DFT results

- TlHGeF6 in P1, triclinic: DFT (r2SCAN) (remark: doubtful) orientationally averaged effective hole mass (harmonic average) 2.245 m₀
- Pb2Ge2STe3 in R3m, rhombohedral, (0001) in-plane biaxial strain of +2.4%: DFT (PBEsol) mean atomic volume 28.4 Å³ per atom
- Ir4SeS3F4 in R3m, rhombohedral: PET-MAD-S 1.6+D3(BJ) (machine-learned potential) heat of formation -0.90 eV/atom
- NiCdGa in Amm2: PET-OMat-S (machine-learned potential) softest optical mode frequency at q = 0 (negative if unstable) 53.01 cm^-1
- Sr3Cu2AgAs3 in R32, rhombohedral: hybrid DFT (HSE06) heat of formation -0.89 eV/atom
- ferroelectric LiNbO3, +1.2% uniaxial deformation along [0001]: r2SCAN+D3(BJ)-ATM+SOC computed direct band gap 4.036 eV [experiment: unstrained LiNbO3 (R3c): smallest direct gap = 4.12 eV (optical absorption)]
- Sr2SnSiGe in Pm: DFT (r2SCAN) DOS within ~0.4 eV of EF 0.337 states/eV per atom, highest Γ-point phonon frequency of the simulation cell 346.8 cm^-1, E_mix (ref. Sr2SnGe2 and Sr2SnSi2, both Cmmm) 0.306 meV/atom
- Y2O2Te in I4/mmm, tetragonal, (110) in-plane biaxial strain of -0.8%: PET-OMAD-S (machine-learned potential) mean atomic volume 18.1 Å³ per atom
- InGa3AlN5 in Imm2: DFT (r2SCAN) calculated density 5.858 g cm⁻³, mean nearest-neighbor separation 1.957 Å, lattice parameter a 3.226 Å, unit-cell parameter b 3.226 Å, lattice parameter c 22.94 Å, mean distance between the nitrogen site and the 4 closest atoms 1.982 Å
- CdNbCu4 in F-43m, cubic: vdW-DF-cx heat of formation 0.11 eV/atom
- Sc2RuIr in P4/mmm, on the lattice of Sc2RuNi: DFT (PBEsol) (remark: doubtful) DOS within ~0.2 eV of EF 0.367 states/eV per atom
- delafossite CuGaO2, at 7.5 GPa: DFT (PBEsol) mean atomic volume 10.4 Å³ per atom [experiment: CuGaO2 (R-3m) at ambient pressure: volume = 11.32 Å³/atom (diffraction)]
- FeMoAl in P-3m1, trigonal: DFT (PBEsol) (remark: not the ground state) heat of formation -0.09 eV/atom
- Sn2SeS in Cm, monoclinic: DFT (PBEsol) mean atomic volume 30.2 Å³ per atom
- NiCoO2 in R-3m, rhombohedral: hybrid DFT (HSE06) (remark: doubtful: a missing or small moment may come from starting with too little spin, or none) DOS within ~0.2 eV of EF 0.084 states/eV per atom
- ZnPb3O4 in Pmm2, orthorhombic: DFT (r2SCAN) (remark: doubtful: it includes the strain energy of another functional's geometry) heat of formation -1.22 eV/atom
- Hf2NiSi2 in Immm, orthorhombic: DFT (PBEsol) bulk modulus B0 175 GPa
- BaSrCaMoO6 in F-43m: hybrid DFT (HSE06) mean atomic volume 14.3 Å³ per atom
- Mo2Ru3Al in P4/mmm, tetragonal: HSE12s+SOC DOS within ~0.2 eV of EF 0.708 states/eV per atom
- HfFeGa5 in P4/mmm, tetragonal: DFT (r2SCAN) (remark: without LO-TO splitting) top zone-centre optical mode 302 cm^-1
- NbW4TiC6 in P-6m2: AM05 computed Eg 0.00 eV
- NaLiZnTe2 in P3m1, trigonal: CAM-B3LYP computed direct band gap 4.282 eV
- Ge2Sn2S3Se in R3m, rhombohedral, [1-100]–[0001] shear strain: +1.12%: DFT (PBEsol) softest optical mode frequency at q = 0 (negative if unstable) 26.49 cm^-1
- Pb3SeO4I2 in Amm2, orthorhombic: DFT (r2SCAN) average electronic part of the relative permittivity 6.321, direction-averaged n(0) 2.514
- MnFeNiGa in F-43m, cubic, at 2.5 GPa: DFT (PBEsol) softest optical mode frequency at q = 0 (negative if unstable) 218.0 cm^-1
- Ru2CoAl3 in P4/mmm, tetragonal: optB88-vdW bulk modulus B0 195 GPa
- HfIrCuAl in Imm2, orthorhombic: DFT (PBEsol) mean atomic volume 15.1 Å³ per atom
- RbNa2Ce3S6 in C2/m: HSE03 mean atomic volume 27.2 Å³ per atom
- Ba3Hf3Sb5P in Cm, monoclinic: hybrid DFT (HSE06) DOS within ~0.4 eV of EF 0.163 states/eV per atom, E_mix (ref. BaHfP2 and BaHfSb2, both R-3m) 16.70 meV/atom
- AgMnO2 in C2/m, monoclinic, (100) in-plane biaxial strain of +1%: DFT (r2SCAN) (remark: not the ground state) magnetic moment 1.00 μ_B/atom
- ScBiAs2O8 in Pnc2, orthorhombic: DFT (PBEsol) (remark: doubtful: two programs disagree under PBEsol) electron effective mass 1.29 m₀
- IrRu3 in P63/mmc, hexagonal: DFT-LDA computed Eg 0.00 eV